Calculated properties

According to PET-MAD-S 1.6 (machine-learned potential), PbNbF6 (Fm-3m) has a mean atomic volume of 21.9 A^3/atom.
At the r2SCAN+D3(BJ) level, S (sulphur) (P-1) (external pressure of 1.5 GPa) shows a mean atomic volume of 23.7 A^3/atom. When S (Fddd) at ambient pressure is measured, the volume is 26.15 Å³/atom (293 K, diffraction).
At the PET-MAD-S 1.6+D3(BJ) (machine-learned potential) level, K6GaBAs4 (C2) shows a mean atomic volume of 32.9 A^3/atom.
At the MACE-MPA-0 (machine-learned potential) level, Mn2Hg2SeTe3 (P3m1) shows a mean atomic volume of 33.7 A^3/atom.